In experiments on KBiP2S6 (P21), the optical gap is 2.3 eV (give or take 0.1, at room temperature, by diffuse reflectance, on a powder). According to HSE06, KBiP2S6 (space group P21) has a calculated least direct gap of 3.14 eV and a calculated band gap with spin-orbit coupling of 2.29 eV.
According to r²SCAN+U+rVV10, Rb6Na2MnW6O24·12H2O (space group R-3m) (remark: the magnetic order is undecided) has a largest atomic moment of 2.72 μB, a magnetisation of 0.04 T and a lead of parallel spins over the best other order of 0.0 meV per magnetic atom.
At the HSE06 level, the magnesium gallium selenide Mg3Ga2Se6 (space group R3) shows a calculated band gap of 2.38 eV.
According to r²SCAN+DMFT at 600 K with a fixed double counting, paramagnetic, the manganese aluminum germanide Mn6AlGe (space group P4/mmm) has a paramagnet's gap by DMFT of 0.0 eV, a largest instantaneous local moment along one axis by DMFT of 3.25 μB and a paramagnet's largest lasting local moment along one axis by DMFT of 2.91 μB.
According to HSE06, FeSbO4 (space group I41md) has a largest atomic moment of 4.04 μB, a magnetisation of 0.00 T and a lead of parallel spins over the best other order of -94 meV per magnetic atom.
According to r2SCAN, K2HgSnTe4 (space group I-42m) has a magnetic moment of 0.00 μB per atom.
According to r2SCAN, Ag2BeGeS4 (space group I-4) has a density of 4.47 g/cm³, an energy above competing phases of -2 meV/atom and a cohesive energy of 3.69 eV/atom.
At the r2SCAN level, the (011) surface of strontium beryllium oxide Sr2BeO3 (space group Cmce) shows a surface energy of 0.79 J/m².
According to r2SCAN, Ti2NbC3 (space group P-3m1) has a volume of 10.5 Å³ per atom.
According to GLLB-SC, Ca2PbSnTe4 (space group R-3m) has a calculated excess of the least direct gap over the band gap in GLLB-SC of 0.00 eV.
At the r2SCAN level, the Ti-Co-Ga compound Ti3Co2Ga3 (space group P-62m) shows a shear modulus of 84 GPa and a Young's modulus of 212 GPa.
According to HSE06, Li2ZnGeO4 (space group Pc) has a calculated band gap of 5.09 eV.